Q: What does DFT (PBEsol) give for C3 Pb2 Si3 Sn2 (R3m) (external pressure of 4 GPa)?
A: The density of electronic states g(E) within roughly 0.2 eV on either side of the Fermi level is 0.251 states/eV per atom.

Task: estimate the PET-OMat-S (machine-learned potential) result for Ge1 Ni6 Si5 (Pmm2) (under biaxial strain of -2.4% in the (001) plane).
Answer: E_strained − E_unstrained 12.59 meV/atom and avg. in-plane stress (+ = tension) -7.378 GPa

Q: What does DFT (PBEsol) give for a 2D sheet of P1 Si1?
A: The electron band mass is 0.25 m0.

Q: What does DFT (PBE) give for O6 Pb2 Ru1 Ta1 (Fm3̄m)?
A: The density of electronic states g(E) within roughly 0.2 eV on either side of the Fermi level is 0.332 states/eV per atom, the spin polarization near the Fermi level is -81.53 % and the largest on-site spin moment is 0.759 Bohr magnetons.

Q: What does SevenNet-l3i5 (machine-learned potential) give for Fe1 Sb1 (Cmcm) (-2.4% equibiaxial strain in (001), other strain components zero)?
A: The E_strained − E_unstrained is 12.21 meV/atom and the avg. in-plane stress (+ = tension) is -5.152 GPa.

Task: estimate the DFT (PBE) result for Mo1 S4 Ti1 (Cmmm).
Answer: min. optical phonon freq. at Γ (imag. as negative) 30.42 cm^-1

Task: estimate the rev-vdW-DF2 result for Re1 Se4 Sn1 (P3m1).
Answer: cell parameter a 3.691 Å, unit-cell parameter c 11.97 Å, density ρ 7.299 g/cm³, avg. NN distance rNN 2.631 Å, shortest Sn–neighbor distance in the first coordination shell 2.697 Å and longest Sn–neighbour distance in the first coordination sphere 2.703 Å

Q: What does AM05 give for Ag1 In1 O1 (F4̄3m) (lattice fixed to that of NaAgO)?
A: The theoretical bandgap energy is 0.00 eV.

Task: estimate the PET-OMAD-S+D3(BJ) (machine-learned potential) result for alpha-Zn3P2 (P42/nmc).
Answer: atomic volume 17.3 Å3/atom
In experiments on Zn3P2 (P42/nmc), the volume is 18.59 Å³/atom (diffraction).

Task: estimate the r2SCAN meta-GGA result for Fe1 Na2 O4 (Cmcm) (FM state).
Answer: theoretical bandgap energy 1.26 eV

Task: estimate the PET-OMat-S (machine-learned potential) result for Al1 Mg1 (R3̄m) (remark: without LO-TO splitting).
Answer: maximum zone-center phonon frequency (no LO-TO splitting) 288 cm^-1

Q: What does PBE+D3(BJ) give for ordered W₀.₅Mo₀.₅Se₂ (P3̄m1) (under biaxial strain of +1% in the (0001) plane)?
A: The atomic volume is 20.1 Å3/atom.

Q: What does HSE06@PBE give for Mo3 Se2 Te6 W1 (P3m1)?
A: The theoretical bandgap energy is 0.89 eV.

Q: What does DFT-LDA give for Al3 As1 P2 (I4̄m2)?
A: The aggregate shear-wave velocity VS is 3.944 km s⁻¹ and the elastic Debye temperature θD is 474.7 K.

Task: estimate the SevenNet-0 (machine-learned potential) result for HfZrN2 (P-6m2) (remark: without LO-TO splitting).
Answer: maximum zone-center phonon frequency (no LO-TO splitting) 620 cm^-1

Q: What does DFT (PBEsol) give for Ba2 O6 Ti1 Zr1 (Fm3̄m) (remark: doubtful: it includes the strain energy of another functional's geometry)?
A: The formation energy per atom is -3.30 eV/atom.

Task: estimate the DFT (PBEsol) result for Pt1 Si1 Zr1 (Pnma) (under biaxial strain of -3% in the (001) plane).
Answer: atomic volume 15.5 Å3/atom
Experiment gives unstrained Pt1 Si1 Zr1 (Pnma) a volume of 16.17 Å³/atom (295 K, diffraction).

Q: What does r2SCAN meta-GGA give for B11 TiCu (+0.75% uniaxial deformation along [110])?
A: The average lateral strain is -0.189 %.

Q: What does GLLB-SC give for Ga2PAs (P3m1) (+4.5% biaxial strain in the (0001) plane, other dimensions held)?
A: The theoretical bandgap energy is 0.88 eV.
As measured, unstrained Ga2PAs (alloy, F-43m) has a band gap of 2.0 eV (300 K).

Task: estimate the revPBE+D3 result for MgF2 (Pbcn).
Answer: GH 43.18 GPa, Hill-averaged Young's modulus 111.3 GPa, highest zone-center phonon frequency of the computed cell 510.0 cm^-1, ν (Hill average) 0.289, polycrystalline longitudinal elastic wave velocity vl 6.926 km s⁻¹ and aggregate shear-wave velocity VS 3.771 km s⁻¹
Experimentally, MgF2 (P42/mnm) has a Young's modulus of 114 GPa (polycrystal) and a Poisson's ratio of 0.27 (polycrystal, hot pressed). Experimentally, MgF2 (rutile, P42/mnm) has a shear modulus of 54.6 GPa (single crystal, 293 K, Hill average from single-crystal constants, ultrasonic pulse), a longitudinal speed of sound of 7.4 km/s (polycrystal) and a transverse speed of sound of 4.14 km/s (polycrystal).

Q: What does TASK give for Pb3SSe2 (P-3m1) (remark: doubtful)?
A: The mh* (harmonic average over directions) is 0.148 m0.

Q: What does DFT (PBE) give for Al2 Cu1 (P3̄m1) (+2.4% equibiaxial strain in (0001), other strain components zero) (remark: doubtful)?
A: The E_strained − E_unstrained is 10.51 meV/atom.

Q: What does r2SCAN meta-GGA give for In1 Na1 O1 (P4/mmm)?
A: The density of electronic states g(E) within roughly 0.4 eV on either side of the Fermi level is 0.209 states/eV per atom.

Task: estimate the GW (G0W0@PBEsol) result for rock-salt PbTe (Fm3̄m) (under biaxial strain of +0.5% in the (001) plane).
Answer: theoretical minimum vertical band gap 1.070 eV
In experiments on unstrained PbTe (rocksalt, Fm-3m), the smallest direct gap is 0.32 eV (300 K, direct).

Task: estimate the DFT (PBEsol) result for Sc4InN5 (R-3m).
Answer: elastic tensor component C13 100.8 GPa, elastic tensor component C33 407.2 GPa, elastic tensor component C44 121.1 GPa, ν (Hill average) 0.225, polycrystalline longitudinal elastic wave velocity vl 8.610 km s⁻¹ and aggregate shear-wave velocity VS 5.130 km s⁻¹

Task: estimate the DFT (PBE) result for L10 NiFe (input structure: Cmmm, No. 65).
Answer: magnetic moment 1.58 μB per atom
As measured, Fe0.5Ni0.5 (alloy, Fm-3m) has a saturation moment per atom of 1.69 μB (experimental value quoted from Swartzendruber et al.).

Q: What does DFT (PBE) give for Ge1 N4 Si2 (Pm) (under uniaxial strain of -3% in the [001] direction, other dimensions fixed)?
A: The mh* (harmonic average over directions) is 1.178 m0, the E_strained − E_unstrained is 11.79 meV/atom and the uniaxial stress σ (positive in tension) is -10.37 GPa.

Task: estimate the RPBE result for Ga1 In1 O4 Zn1 (R3m).
Answer: atomic volume 12.6 Å3/atom

Q: What does DFT (PBE) give for rock-salt AgCl (Fm-3m) (-2% biaxial strain in the (111) plane)?
A: The atomic volume is 21.8 Å3/atom.
Experiment gives unstrained AgCl (Fm-3m) a volume of 21.33 Å³/atom (diffraction).

Task: estimate the PET-OMat-S (machine-learned potential) result for orthorhombic Co₂Si.
Answer: formation energy per atom -0.46 eV/atom
Experiment gives Co2Si (Pnma) a formation enthalpy of -115.4 kJ/mol, or -0.3987 eV/atom.

Task: estimate the DFT (PBEsol) result for NiAs-type SnCu (P63/mmc) (-1.5% uniaxial strain along [0001]).
Answer: atomic volume 18.2 Å3/atom
Experiment gives unstrained SnCu (P63/mmc) a volume of 19.33 Å³/atom (diffraction).

Task: estimate the DFT (PBE) result for ScGa3Al2As6 (P3m1).
Answer: mh* (harmonic average over directions) 0.239 m0